According to SevenNet-l3i5 (machine-learned potential), Mn2CoFe3 [P4/mmm, no. 123] (at 2.5 GPa) (remark: without LO-TO splitting) has a highest phonon wavenumber at q = 0 (without LO–TO splitting) of 411 1/cm. At the r2SCAN level, SrCsP [P4/nmm, no. 129] shows a calculated band-gap energy of 1.65 eV. According to PET-OMat-S+D3(BJ) (machine-learned potential), MgSiS3 [R-3, no. 148] (remark: without LO-TO splitting) has a highest phonon wavenumber at q = 0 (without LO–TO splitting) of 466 1/cm. According to vdW-DF2, WMgSe4 [P2/c, no. 13] has an average volume per atom of 25.9 Å³ per atom. At the PBEsol level, β-cristobalite-type germania [I-42d, no. 122] shows an average volume per atom of 16.0 Å³ per atom. Measurements on GeO2 (P42/mnm) find a volume of 9.23 Å³/atom (diffraction). According to HSE06, Hg4SSe2Te [P3m1, no. 156] has a calculated band-gap energy of 0.00 eV. According to r²SCAN+D3(BJ), SiN2 [Pa-3, no. 205] (uniaxial strain ∥ [111]: -1%) has a strain energy E_s of 2.047 meV per atom and a stress along the uniaxial loading direction (positive for tension) of -9.113 GPa. At the PBEsol level, VCrIr3Fe3 [P-6m2] (remark: doubtful) shows a formation energy of -0.22 eV atom⁻¹. According to r2SCAN, MgGeP2 [I-42d] (+1.6% uniaxial strain along [001]) (remark: without LO-TO splitting) has a highest phonon wavenumber at q = 0 (without LO–TO splitting) of 388 1/cm. At the PBEsol level, WLiRbO4 [I-4, no. 82] (uniaxial strain ∥ [001]: -1.2%) shows an average volume per atom of 18.4 Å³ per atom. According to PBEsol, CaLi2OTe [P4/mmm, no. 123] has a hole effective mass m_h* harmonically averaged over directions of 0.570 m₀, a Hill shear modulus of 39.76 GPa, a Young's modulus (Voigt–Reuss–Hill average) of 96.62 GPa, an elastic constant C11 of 85.98 GPa and an elastic constant C12 of 50.45 GPa. According to vdW-DF2, AuK2F [R-3m, no. 166] has a m_e* of 0.47 m₀. At the PET-OMat-S (machine-learned potential) level, OsAs4 [C222_1, no. 20] shows an incompressibility of 112 GPa. At the EV93 level, SnLi2GeSe2S2 [Fmm2, no. 42] shows a hole effective mass m_h* harmonically averaged over directions of 0.563 m₀. According to r2SCAN, GaPd2La [R-3m, no. 166] (at the lattice parameters of LaNi2Ga) has a frequency of the lowest Γ-point optical mode (negative values denote imaginary frequencies) of 112.8 1/cm. According to optB86b-vdW, PtSn2SSe5 [P3m1, no. 156] (at 6 GPa) has a calculated band-gap energy of 0.00 eV.